Computed values

With DFT-r2SCAN, we obtain for K₂AsF₅ (I4mm) (remark: without LO-TO splitting) a top optical phonon of 621 cm⁻¹.
With DFT (LDA), we obtain for TiS (P6₃/mmc) (biaxial ε∥ = -2.4%, (10-10) plane) (remark: doubtful: the average over energy may be far from the value at the Fermi level itself, and can even change the other way) a density of states within about 0.2 eV of the Fermi level of 0.547 states/eV per atom.
Calculations on Ga₂InTe₂Se (Cm) (biaxial ε∥ = -1.5%, (001) plane) with r2SCAN+D3(BJ) yield a computed smallest direct gap of 1.544 eV.
Calculations on K₂RbF₃ (Immm) with PET-MAD-S 1.6 (machine-learned potential) yield a lowest optical phonon at the zone centre (negative if imaginary) of -70.94 cm⁻¹.
Calculations on Si₃CSn₂ (Imm2) with DFT-HSE06 yield a density of states within about 0.4 eV of the Fermi level of 0.141 states/eV per atom.
With DFT-HSE06, we obtain for BiInO₂ (R-3m) a lowest optical phonon at the zone centre (negative if imaginary) of 57.51 cm⁻¹.
Calculations on GaYSi₂O₇ (C2) with DFT-PBEsol yield a mean electron mass of 0.45 electron masses.
With B3PW91, we obtain for BiNb₂Na₃O₉ (P-3m1) a computed band gap of 3.5 eV.
With DFT-PBEsol, we obtain for CoGeN₂ (P6₃/mmc) a bulk modulus of 208 GPa.
With HSE06+D3(BJ), we obtain for CB₄Cl₆O (R3m) (under an applied pressure of 4.5 GPa) a lowest optical phonon at the zone centre (negative if imaginary) of 42.73 cm⁻¹.
Calculations on double perovskite NbScBa₂O₆ with DFT-PBEsol yield an energy of formation of -3.2 eV per atom.
Calculations on YLaO₃ (P-3m1) (ε_[0001] = -1%, uniaxial) with DD-r2SCANH yield a computed band gap of 6.2 eV.
With DFT-HSE06, we obtain for CdMgCs₂Br₆ (Fm-3m) a computed band gap of 2.7 eV.
Calculations on SnCd₂Se₂S₂ (Fmm2) with PET-OMat-S (machine-learned potential) yield a volume of 29 Å³ per atom.
With DFT (LDA), we obtain for BiIn₂SbS₄ (P2/m) a lowest optical phonon at the zone centre (negative if imaginary) of 20.87 cm⁻¹.
Calculations on Ni₂LaSi₂ (I4/mmm) with DFT-r2SCAN (remark: doubtful) yield a volume of 16 Å³ per atom.
Calculations on ZnLa₂Si (Pmc2₁) with DFT-r2SCAN yield a density of states within about 0.2 eV of the Fermi level of 0.955 states/eV per atom.
With DFT-r2SCAN, we obtain for Ag₃CdPt₆ (Pm) (biaxial ε∥ = +2.25%, (010) plane) a lowest optical phonon at the zone centre (negative if imaginary) of 29.57 cm⁻¹.
Calculations on SnFe₂Ge (Fm-3m) with SevenNet-0 (machine-learned potential) yield an energy of formation of 0.1 eV per atom.
With vdW-DF2, we obtain for TiWAl (I4mm) a volume of 17 Å³ per atom.
Calculations on VWTe₄ (R3m) (at the lattice parameters of WMoTe₄) with PBEsol+DMFT yield a largest lasting moment of a d shell in the paramagnet of 0.762 μB, a largest instantaneous moment of a d shell of 2.006 μB and a mass enhancement of the quasiparticles of 1.711.
Calculations on V₂Ca₂O₇ (C2/m) with PET-OMAD-S (machine-learned potential) yield an elastic Debye temperature of 421.3 K.
With r2SCAN+SOC, we obtain for AlRbF₄ (P4/mmm) an energy of formation of -3.7 eV per atom.
Calculations on SnSc₂Si₃O₁₁ (P1) (at the lattice parameters of Al₂SnSi₃O₁₁) with optB88-vdW yield a computed smallest direct gap of 3.616 eV.
Calculations on VTa3CN3 (P3m1) with DFT-r2SCAN yield a computed band gap of 0.0 eV.
Calculations on NiIr₂Si₆ (P-3m1) (at the lattice parameters of Co₂NiSi₆) with DFT (LDA) yield a density of states within about 0.2 eV of the Fermi level of 0.207 states/eV per atom.
Calculations on VRh3 (Pm-3m) with rev-vdW-DF2 yield a volume of 14 Å³ per atom. Measurements on it find a volume of 13.55 Å³/atom (diffraction).
With DFT-PBEsol, we obtain for G-phase Al₁₂Mn a volume of 16 Å³ per atom.
With PET-OMAD-S (machine-learned potential), we obtain for B19 MoRh (Pmma) (+1.2% uniaxial strain along [010]) (remark: without LO-TO splitting) a top optical phonon of 213 cm⁻¹.
Calculations on CuZnBa (P-6m2) with DFT-r2SCAN yield a resistivity times mean free path, ρλ (in the basal plane) of 13.30 10⁻¹⁶ Ω m² and a resistivity times mean free path, ρλ (along c) of 16.16 10⁻¹⁶ Ω m².
With HSE06+BSE, we obtain for RbO2Cl (Cmcm) (+5.4% shear strain between [001] and [100]) a binding energy of the lowest direct exciton of 3.398 eV and an energy of the lowest bright exciton of 3.872 eV.
With DFT-HSE06, we obtain for SrSiN2 (I-42d) a volume of 13 Å³ per atom. As measured, SrSiN2 (P21/c) has a volume of 13.81 Å³/atom (diffraction).